Simulation summary

| Compound | Symmetry | Case | Functional | Remark | Result | expt. |
|---|---|---|---|---|---|---|
| trigonal ordered Cd0.5Zn0.5S | P3m1 | - | DSH | - | theoretical band gap 2.9 eV | - |
| cubic LiPdIn2 | Fm-3m | - | GGA-PBEsol | without LO-TO splitting | highest zone-center phonon frequency 314 cm-1 | - |
| rhombohedral CuSc2O | R3m | +3% biaxial strain parallel to (0001) | DFT-LDA | - | density of states within about 0.2 eV of the Fermi level 0.717 states/eV per atom; mean Fermi velocity 2.456 10⁵ m/s; energy relative to the unstrained cell 13.94 meV/atom; mean in-plane stress, positive in tension 5.436 GPa | - |
| rhombohedral Sr2AuAl | R3m | - | rev-vdW-DF2 | - | density of states within about 0.2 eV of the Fermi level 0.869 states/eV per atom; mean Fermi velocity 3.521 10⁵ m/s | - |
| tetragonal Ti3Pt4 | I4/mmm | - | GGA-PBEsol | without LO-TO splitting | highest zone-center phonon frequency 272 cm-1 | - |
| CdI2-type SiS2 | P-3m1 | +3% biaxial strain in the (0001) plane | HSE06+BSE | - | binding energy of the lowest direct exciton 0.366 eV | - |
| orthorhombic Al4GaN3O3 | Pmm2 | - | HSE | - | hole mass (harmonic mean over directions) 0.879 m_e; shear modulus (Hill average) 69.36 GPa; Young's modulus (Hill average) 177.3 GPa; highest zone-centre vibration of the computed cell 1033 cm⁻¹; energy of mixing from Al5N3O3 and Ga5N3O3 in the Pmm2 structure -39.24 meV/atom; Poisson's ratio (Hill average) 0.278 | - |
| antiperovskite Lu3InN | Pm-3m | - | GGA-PBEsol | - | phonon-limited resistivity at 300 K 21 μΩ cm | - |
| Nb2AlC | R-3m | +1.5% biaxial strain in the (0001) plane | GGA-PBEsol | - | lowest optical phonon at the zone centre (negative if imaginary) 171.3 cm⁻¹ | - |
| orthorhombic Ti5Mo | Cmmm | - | r²SCAN | - | density 5.489 g/cm³; mean distance to the nearest neighbour 2.687 Å; lattice constant a 4.572 Å; lattice constant b 14.07 Å; lattice constant c 3.154 Å; mean distance from the Ti site to its first shell of neighbours 2.927 Å | - |
| monoclinic NaLiZrSe3 | C2/m | +0.8% biaxial strain parallel to (001) | r²SCAN | - | lowest optical phonon at the zone centre (negative if imaginary) 65.46 cm⁻¹ | - |
| trigonal Au2ZrCl6 | P-3m1 | - | r²SCAN | - | density 3.639 g/cm³; mean distance to the nearest neighbour 2.447 Å; lattice constant a 7.617 Å; lattice constant c 6.338 Å; mean distance from Au to its 12 nearest neighbours 4.065 Å | - |
| cubic Co3Rh | Pm-3m | - | GGA-PBEsol | - | formation energy 0.1 eV/atom | - |
| rhombohedral Lu2YAlO6 | R-3 | - | r²SCAN | - | lowest optical phonon at the zone centre (negative if imaginary) 119.1 cm⁻¹; mean lattice thermal conductivity at 300 K 8.590 W/(m K); lattice thermal conductivity across the c axis at 300 K 9.789 W/(m K); lattice thermal conductivity along the c axis at 300 K 6.194 W/(m K); mean lattice thermal conductivity at 300 K with a single isotope of each element 8.592 W/(m K) | - |
| cubic ordered Sn0.375Si0.625 | P-43m | - | HSE | - | lowest optical phonon at the zone centre (negative if imaginary) 75.85 cm⁻¹ | - |
| rhombohedral Sn3MgSe2Te2 | R3m | - | r²SCAN | doubtful: the gap is so narrow that the bands may be inverted | mean electron effective mass 0.24 m_e | - |
| SrLaAu2P2 | P-3m1 | - | GGA-PBEsol | - | density of states within about 0.2 eV of the Fermi level 0.370 states/eV per atom; shear modulus (Hill average) 45.30 GPa; Young's modulus (Hill average) 115.6 GPa; elastic constant C11 179.0 GPa; elastic constant C12 73.83 GPa; elastic constant C13 47.62 GPa | - |
| cubic Na3AgI3Br | Pm-3m | - | SevenNet-0 (machine-learned potential) | - | volume 31 Å³/atom | - |
| Sn6SeTe5 | C2/m | - | AM05 | doubtful: it includes the strain energy of another functional's geometry | formation energy -0.3 eV/atom | - |
| tetragonal AlBN2 | P-4m2 | +2% biaxial strain parallel to (001) | GGA-PBEsol | doubtful: two programs disagree under PBEsol | lattice thermal conductivity along the c axis at 300 K 63.68 W/(m K) | - |
| Ga3AlN3P | R3m | +2% biaxial strain in the (0001) plane | r²SCAN | - | strain normal to the (0001) plane -0.876 % | - |
| monoclinic AlPSe3 | C2/m | - | HSE06+D3(BJ) | - | theoretical smallest direct gap 1.490 eV | - |
| trigonal MgTlAsCl6 | P312 | in the unit cell of MgTlSbCl6 | r²SCAN | - | theoretical smallest direct gap 3.553 eV | - |
| tetragonal Na2TlPO4 | I-42m | - | GGA-PBEsol | - | mean electron effective mass 0.65 m_e | - |
| tetragonal YTaGa | P4/nmm | - | r²SCAN | - | density 8.628 g/cm³; mean distance to the nearest neighbour 2.862 Å; lattice constant a 4.043 Å; lattice constant c 7.996 Å; mean distance from the Y site to its 9 nearest neighbours 3.180 Å | - |
| monoclinic ordered PbSnTe0.5S0.5Se | Pm | - | r²SCAN | doubtful: the gap is so narrow that the bands may be inverted | hole mass (harmonic mean over directions) 0.145 m_e | - |
| tetragonal TiRu2Al3 | P4/mmm | in the unit cell of TiCo2Al3 | vdW-DF-cx | - | theoretical band gap 0.0 eV | - |
| trigonal Sc2Ti3N4 | P-3m1 | in the unit cell of Sc2Hf3N4 | HSEsol+SOC | - | theoretical band gap 0.0 eV | - |
| trigonal SrPtWO6 | P312 | - | GGA-PBEsol | - | formation energy -1.9 eV/atom | - |
| chalcopyrite copper aluminum disulfide | - | +3% biaxial strain parallel to (110) | GGA-PBEsol | - | theoretical smallest direct gap 1.504 eV | unstrained CuAlS2 (I-42d): band gap 3.35 eV |
| orthorhombic ZnSiPAs | I212121 | - | DFT-LDA | - | theoretical band gap 1.1 eV | - |
| hexagonal MnAu5 | P-62m | - | PET-OMat-S (machine-learned potential) | - | shear modulus (Hill average) 24.09 GPa; Young's modulus (Hill average) 67.94 GPa; elastic constant C11 158.9 GPa; elastic constant C12 116.2 GPa; elastic constant C13 103.9 GPa; elastic constant C33 171.8 GPa | - |